Calculated properties

1. (110)-oriented YBi3O6 surface in Ia-3: r²SCAN specific surface energy 0.39 J/m2
2. Si15C16P in I-43m: r²SCAN, for the best-conducting or the mean polarisation threshold energy for interband transitions to give ε″ = 1 (most conductive or averaged polarisation) 3.02 eV, lowest plasmon energy (best-conducting or mean polarization) 1.22 eV
3. Fe4Co3 in I4/mmm: r²SCAN atomic volume 11.5 A^3/atom
4. tin dioxide in Pbca: r²SCAN modulus of elasticity in shear 80 GPa, tensile modulus 210 GPa [measured: SnO2 (P42/mnm): shear modulus 98 GPa (polycrystal, 293 K), Young's modulus 263 GPa (298 K)]
5. LuHfInN in P6_3mc: r²SCAN resistivity ρ at 300 K 15.2 μΩ-cm
6. In5S5Br in Pmn21: r²SCAN+rVV10 E_f -0.76 eV/atom
7. YPt3O6 in Cmmm: PBEsol mass per unit volume 10.54 g/cm3, E_hull (compound itself excluded from the hull) 111 meV atom⁻¹, DOS at the Fermi level 0.37 per eV per atom
8. beta-SbO2 in C2/c: r²SCAN+rVV10 atomic volume 12.7 A^3/atom [measured: volume 12.66 Å³/atom (diffraction)]
9. FeCoB2 in Pmmn: r²SCAN degree of cancellation of the positive thermal expansivity contribution by negative-γ phonon modes at T = 300 K (r2SCAN meta-GGA) 0.00 %, mean linear thermal expansion coefficient at 300 K within the full quasi-harmonic approximation (r2SCAN) 7.6 ppm/°C
10. K2TaSbO6 in Fm-3m: G0W0 from r²SCAN (with r²SCAN's spin-orbit coupling added) calculated smallest direct gap from G0W0 with spin-orbit coupling 5.13 eV, calculated difference between the direct and fundamental band gaps (G0W0+SOC) 0.05 eV
11. RaZrSe3 in P63/mmc, (10-10) surface: r²SCAN+rVV10 electron work function 4.32 eV
12. (10-10)-oriented Mg2Zn3Ga surface in P6_3/mmc: r²SCAN electron work function 3.87 eV
13. chalcopyrite zinc silicon arsenide in I-42d, carriers: holes: HSE06 with spin-orbit coupling where it matters, averaged at 300 K, over all directions avg. mh* at the HSE06 level 0.36 mₑ
14. Li2Y2MgHfZr3N8 in P3m1: r²SCAN mass per unit volume 6.46 g/cm3, E_hull (compound itself excluded from the hull) 24 meV atom⁻¹, cohesive energy (E_coh) 6.09 eV/atom, DOS at the Fermi level 0.13 per eV per atom
15. PbGeO4 in I4_1/a: HSE06 calculated minimum vertical gap between the valence and conduction bands 1.17 eV
16. Ga2SbAs in I-42d: r²SCAN's bands fitted to HSE06's (with spin-orbit coupling) bandgap of the input band structure (HSE06 with SOC) 0.97 eV
17. Cu4MgNb2Te8 in P-4m2: HSE06 calculated minimum vertical gap between the valence and conduction bands 1.42 eV
18. AcIn3 in P6_3/mmc, spin-orbit: if heavy: Ziman's formula (on r²SCAN's electron-phonon coupling, with PBEsol's spin-orbit correction) (1/ρ)(dρ/dT) of the phonon-limited resistivity at 300 K in r2SCAN with any SOC correction 0.342 % per K
19. PtGa2O5 in C2/c: HSE06 calculated minimum vertical gap between the valence and conduction bands 3.30 eV, mass per unit volume 8.37 g/cm3
20. galenobismutite (PbBi2S4): HSEsol calculated band gap 1.43 eV
21. vanadium disilicide in F222, spin-orbit: if heavy: isotropic Eliashberg theory in r²SCAN Tc (iso. Eliashberg, r2SCAN, incl. any SOC correction) 0.0 K
22. Hf3TiN4 in Pm-3m: PBEsol atomic volume 11.0 A^3/atom
23. Li5V4N8 in P1: PBEsol E_f -0.89 eV/atom
24. SrCdO2 in Fd-3m: r²SCAN K0 116 GPa